La on Si's site in a stack of amorphous SiO2 between Ru(0001) electrodes with 1.1 more O per nm² (9.6 Å from the electrode's outer plane at interface 1, in the amorphous SiO2, at a site bonded to 4 O, 10.5×10¹³ per cm²) was studied in HSE06 (remark: one site in one model; a lone defect's would differ; includes a false magnetism of the electrode; far spins add noise; a hybrid's energy for a metal is a doubtful reference; not checked against measurements), where its formation energy at the electrode's Fermi level (against double hcp La and Si) equals 2.06 eV. the polar Pca2₁ phase of HfO₂ with 6.25 cat.% Ce (epitaxially strained to the (001) plane of the polar phase at 0% biaxial strain, in its own lowest-energy orientation, single Hf₃₀Ce₂O₆₄ SQS) was studied in r²SCAN+rVV10 (remark: not checked against measurements), where its relative energy with respect to the ferroelectric Pca2_1 film equals 0.0 meV per formula unit. [MoO₂(C₆H₅O₃)(OH)(H₂O)] (solvent: water) (octahedral, singlet, ligand bound by 1 carbonyl O and 1 phenolic O; ligand, in any protonation state: maltolate) was studied in B3LYP-D4/C-PCM with 12 explicit outer waters, where its mean bond length from Mo to the ligand's phenolic O equals 2.041 Å, its mean bond length from Mo to the ligand's carbonyl O equals 2.228 Å, its mean Mo–O(oxido) bond length equals 1.716 angstrom, its mean bond length ⟨Mo–OH⟩ equals 1.881 angstrom, its average Mo–O_w bond distance equals 2.319 angstrom and its no. of H-bonds donated to outer H₂O equals 3. Tetrakis(dimethylamido)hafnium adsorbed on a full inhibitor layer of hexafluoroacetylacetone (enol) (bound by Hhfac + NH2* → C5HO2F6* + NH3; 1.7 per nm²), less one molecule per cell, on amorphous Si₃N₄, surface groups: 4.3 NH₂/nm² + 4.3 NH/nm² (lateral cell area: 1.16 nm²) was studied in transition-state theory on optB88-vdW//r²SCAN+rVV10 (remark: not checked against measurements; one patch of a glass that a learned potential made; the slab has a lower form; with estimated vibrations), where its Arrhenius desorption activation energy of the intact molecule at 250 °C equals 1.21 eV, its common logarithm of k_des in s⁻¹ for the molecularly adsorbed species leaving intact at 150 °C equals 4.7, its common logarithm of k_des in s⁻¹ for the molecularly adsorbed species leaving intact at 250 °C equals 7.5 and its common logarithm of k_des in s⁻¹ for the molecularly adsorbed species leaving intact at 350 °C equals 9.3. Fe at an interstitial site (Feᵢ) in alpha-quartz silicon dioxide (P3₂21) (spin-polarized, total moment 4 μB at charge state +2 and 3 μB at charge state +1) was studied in HISS (remark: such values missed their lab check), where its Franck–Condon energy E_FC in final charge state +2, from the ground-state geometry of initial charge state +1 equals 1.08 eV and its Franck–Condon energy E_FC in final charge state +1, from the ground-state geometry of initial charge state +2 equals 1.26 eV. Within r2SCAN, wurtzite AlN with Sc on 16.7% of the cation sites ((0001) film at +3% biaxial strain, one quasi-random Al40Sc8N48 cell) (remark: the same calculation in r2SCAN+rVV10 missed its lab check) is found to have an ε_xx^∞ (x ⊥ c) of 4.65 and an electronic dielectric constant along [0001] of 4.87. LaPt (Cmcm) was studied in PBEsol, where its a equals 3.9418 angstrom, its cell length b equals 10.9898 angstrom and its lattice parameter c equals 4.4966 angstrom. Experiment gives it a = 3.974, b = 11.037, c = 4.558 Å (on the paper's own axes). Au at an interstitial site (Auᵢ) in monoclinic hafnium dioxide (spin-polarized, total moment 0 μB at charge state +1 and 1 μB at charge state 0) was studied in DD-r²SCAN (remark: one charge is never the lowest (negative U); such values missed their lab check), where its Franck–Condon energy E_FC in final charge state +1, from the ground-state geometry of initial charge state 0 equals 1.21 eV, its dimensionless Huang–Rhys coupling constant S for the defect relaxing in charge state +1 from its charge 0 geometry equals 32, its effective mode energy in charge state +1, one-dimensional +1/0 configuration coordinate equals 32 meV, its Franck–Condon energy E_FC in final charge state 0, from the ground-state geometry of initial charge state +1 equals 1.25 eV, its dimensionless Huang–Rhys coupling constant S for the defect relaxing in charge state 0 from its charge +1 geometry equals 35 and its effective mode energy in charge state 0, one-dimensional +1/0 configuration coordinate equals 31 meV. amorphous In-Ga-Zn oxide (In:Ga:Zn = 1:1:2) (defect-free, quenched sample 5) was studied in LAK ΔSCF on r²SCAN geometries (remark: such values missed their lab check; a learned potential made the glass), where its shift of the mean ΔBE (O 1s − In 3d) from its value in crystalline In₂O₃ equals 0.22 eV, its shift of the average ΔBE (O 1s − Ga 2p) from its value in crystalline β-Ga₂O₃ equals -0.22 eV and its shift of the mean ΔBE (O 1s − Zn 2p) from its value in crystalline ZnO equals -0.33 eV. the gas-phase dissociation MoCp(CO)(NO)⁺ → Mo(CO)(NO) + Cp⁺ was studied in ωB97M-V//ωB97X-D3(BJ) (remark: not checked against measurements; the double hybrid and the other functionals disagree; a ground state's spin is unsure), where its ΔE_diss(0 K) equals 5.97 eV. Within r2SCAN, layer-ordered wurtzite AlN with B on 16.7% of cation sites, filling one basal plane after the next adjacent one (unstrained Al₄₀B₈N₄₈ supercell) is found to have a low-frequency dielectric constant for E ⊥ c, clamped cell of 8.51 and a static dielectric constant along c at fixed strain of 9.46. gaseous OsO3 (name: osmium trioxide) was studied in ωB97M-V//ωB97X-D3(BJ) (remark: not checked against measurements; unsure, as CCSD(T) disagrees), where its vertical electron affinity EA_v equals 2.28 eV and its vertical detachment energy (VDE) of the anion equals 2.89 eV. A Cl dopant on a P site (Cl_P) in gallium(III) phosphide (N_defect = 1e20 cm^-3, charge state +2, free-carrier scattering omitted) was studied in HSE06 (partly with r²SCAN force constants) + T-matrix and Boltzmann transport (remark: the same calculation in r2SCAN missed its lab check on dopants that give free carriers; the defect's scattering is probably a little low), where its lattice thermal conductivity at 300 K with a boundary scattering length of 20 nm equals 6.21 W/m·K, its lattice thermal conductivity at 300 K with a boundary scattering length of 100 nm equals 12.2 W/m·K and its lattice thermal conductivity at 300 K with a boundary scattering length of 1000 nm equals 20.8 W/m·K. An O atom (in ClMoO2; bonded to Mo, and to Sn of the surface) of the adsorbed product of the step MoO2Cl2 → MoO2Cl* + Cl* on clean (110) face of SnO₂ in the rutile structure (adsorbate coverage of 0.78 per nm²) was studied in r²SCAN+rVV10 (remark: the product may have lower forms), where its interatomic distance between bonded O and Mo atoms equals 1.79 angstrom, its O–Sn(surf) bond length equals 2.15 angstrom and its perpendicular height above the outermost heavy atom of the adsorbate-free substrate equals 0.6 angstrom. iPr-dad adsorbed on Ni-terminated δ-Ni2Si(100) (axes b < a < c) (iPr-dad: 1,4-diisopropyl-1,4-diazabutadiene) was studied in rev-vdW-DF2 (remark: this method missed its lab check on binding energies), where its free energy of adsorption with harmonic vibrational contributions at 200 °C and 10 Pa equals -1.11 eV, its free energy of adsorption with harmonic vibrational contributions at 300 °C and 10 Pa equals -0.78 eV and its free energy of adsorption with harmonic vibrational contributions at 400 °C and 10 Pa equals -0.46 eV. O migration by the interstitial mechanism in CuAl2 (I4/mcm) (at the highest saddle for diffusion along [001], O next to 3 Al) was studied in r2SCAN, where its closest O-Al contact equals 1.76 angstrom, its separation of the oxygen atom from the closest ideal O-neighboring aluminum lattice site equals 1.47 angstrom and its site-to-site distance d for the O jump equals 2.40 angstrom.